Calculated properties

MoRhP (Pnma), (010) surface, 3.9 Å film; DFT (r2SCAN); work function Φ: 4.4 eV
Ca2ZnNBi (P21/m, monoclinic); MACE-MPA-0 (machine-learned potential) (remark: doubtful: it relaxed to a cell whose proportions differ from the given one's by over 8%); isotropic shear modulus μ (Hill approximation): 21.05 GPa; polycrystalline Young's modulus (Hill): 55.01 GPa; isotropic Poisson ratio (VRH): 0.307; longitudinal sound speed in the polycrystalline material: 3.750 km/s; isotropic aggregate V_S: 1.980 km/s; θ_D from elastic constants: 232.4 K
Ag4In (R-3m, rhombohedral), (10-11) facet, 5.1 Å thick film; DFT (LDA); work function Φ: 4.5 eV
In2Al3P3As2 (Cm), (010) surface, 8.1 Å film; SOGGA; electron affinity (EA): 4.1 eV
PdPtGe2S8 (C2/m, monoclinic); rev-vdW-DF2; energy of mixing ΔE_mix (reference states: PdGeS4 and PtGeS4, both in space group P2/m): -0.076 meV/atom
La6RhCo2 (P-31m, trigonal), (11-20) facet, 13.9 Å thick film; DFT (PBEsol); surface energy: 0.9 J/m^2
CsCl-type PdAl, Ta incorporated on the Pd sublattice (Ta_Pd), 1 out of 16; DFT (r2SCAN); a: 3.064 angstrom; mean distance between the dopant and its 8 nearest neighbours: 2.695 angstrom; volumetric strain based on volume per atom: 1.190 %
V6PdAl (Pm-3, cubic), neutral vanadium vacancy (Vac_V), 32-atom simulation cell; DFT (PBEsol); DOS near E_F (about ±0.4 eV): 1.257 states/eV per atom
LaNiAl (P21/c, monoclinic); vdW-DF-C09; DOS near E_F (about ±0.4 eV): 0.603 states/eV per atom
ScBiO4 (P2/c, monoclinic); r2SCAN-L (remark: doubtful: it includes the strain energy of another functional's geometry); enthalpy of formation: -2.1 eV per atom
Y3Sc4N7 (Immm, orthorhombic), C incorporated on the N sublattice (C_N) (site 3 of 4), 1 out of 14; DFT (r2SCAN); a: 3.324 angstrom; b: 4.680 angstrom; lattice parameter c: 23.32 angstrom; mean distance between the dopant and its 6 nearest neighbours: 2.388 angstrom; volumetric strain based on volume per atom: 0.781 %
Ag2Cu7 (P-31m, trigonal), (11-20) facet, 9.1 Å thick film; DFT (r2SCAN); ⟨d_NN⟩: 2.491 angstrom; distance between the top and bottom atomic planes of the slab: 7.738 angstrom; shortest interatomic contact: 2.425 angstrom
MoCuAl4 (P4/mmm, tetragonal); HSE03; DOS near E_F (about ±0.4 eV): 0.423 states/eV per atom
CuHg2GaTeS3 (Cm, monoclinic); DFT (r2SCAN) (remark: doubtful: the gap is so narrow that the bands may be crossed or inverted); theoretical E_g: 0.1 eV
Ta8Ag (I4/mmm, tetragonal), Cd incorporated on the Ag sublattice (Cd_Ag), 1 out of 5; PET-OMAD-S (machine-learned potential); energy of substitution: 0.0 eV
zinc silicate (Zn2SiO4) (I-42m, tetragonal), (100) facet, 7.1 Å thick film; hybrid DFT (HSE06) (remark: doubtful: it includes the strain energy of another functional's geometry); surface energy: 0.9 J/m^2
ordered PbSe0.75Te0.25 (I4/mmm, tetragonal), neutral Te self-interstitial (Te_i), 32-atom simulation cell; HISS; theoretical widest gap in the density of states around E_F: 0.730 eV; theoretical energy of the lowest unoccupied state relative to the highest occupied state: 0.730 eV
K2CdGeO4 (I-4, tetragonal); r2SCAN+D3(BJ)-ATM; enthalpy of formation: -1.8 eV per atom
Co2Ni8Zn (C2/m, monoclinic), (100) facet, 6.1 Å thick film; PET-OMat-S (machine-learned potential); surface energy: 2.7 J/m^2
Ba4Ni7PtP12 (P-1, triclinic); DFT (PBEsol); mass per unit volume: 5.395 g/cc; ⟨d_NN⟩: 2.335 angstrom; a: 5.433 angstrom; b: 8.176 angstrom; lattice parameter c: 11.23 angstrom; average distance from Pt to its 4 nearest neighbors: 2.390 angstrom
MoWTe4 (Pmn21); DFT (LDA) (remark: doubtful: it includes the strain energy of another functional's geometry); energy of mixing ΔE_mix (reference states: MoTe2 and WTe2, both in space group P21/m): 0.710 meV/atom
BaCa6Mg2 (P4/mmm), neutral Mg vacancy, 36-atom cell; DFT (r2SCAN); largest displacement of a host atom: 0.337 angstrom
La2PdCu3Al4 (P-4m2), Sn substituting for Al (site 1 of 3), 1 in 16; r2SCAN+SOC (remark: doubtful: it includes the strain energy of another functional's geometry); energy of substitution: -0.2 eV
NiS2 (P21/c), sheet, 1 layer; r2SCAN+rVV10; ⟨d_NN⟩: 2.130 angstrom; thickness between the outermost atoms: 1.168 angstrom; a: 5.154 angstrom; b: 5.284 angstrom
K3TaSeTe3 (R3m, rhombohedral); hybrid DFT (HSE06); theoretical widest gap in the density of states around E_F: 2.064 eV; theoretical energy of the lowest unoccupied state relative to the highest occupied state: 2.064 eV
vanadium monoboride (VB) (Pnma, orthorhombic); DFT (r2SCAN); mean atomic volume: 9 Å^3/atom; vs observed: VB (Cmcm): volume = 9.16 Å³/atom (295 K, diffraction)
CdSn3Se4 (R-3m, rhombohedral), (10-10) facet, 4.8 Å thick film; DFT (PBEsol); VBM depth below vacuum: 4.6 eV
Zr4NbN4 (I4/m, tetragonal), (100) facet, 10.6 Å thick film; HSEsol (remark: doubtful: it includes the strain energy of another functional's geometry); surface energy: 2.4 J/m^2
calcium digermanide (CaGe2) (P-3m1, trigonal), neutral Ge vacancy (V_Ge) (site 3 of 4), in the germanium-rich limit, using a cell of 36 atoms; DFT (PBEsol); E_f: 2.1 eV
CN (Pnnm), Ga substituting for C, 1 in 32; hybrid DFT (HSE06); energy of substitution: 4.9 eV
barium orthotitanate (Ba2TiO4) (P21/c, monoclinic), Fe incorporated on the Ti sublattice (Fe_Ti), 1 out of 4; r2SCAN+rVV10 (remark: doubtful: it includes the strain energy of another functional's geometry); energy of substitution: 6.0 eV
Cs4Au3Ag (Pmm2, orthorhombic); DFT (r2SCAN); a: 5.002 angstrom; b: 5.118 angstrom; lattice parameter c: 12.81 angstrom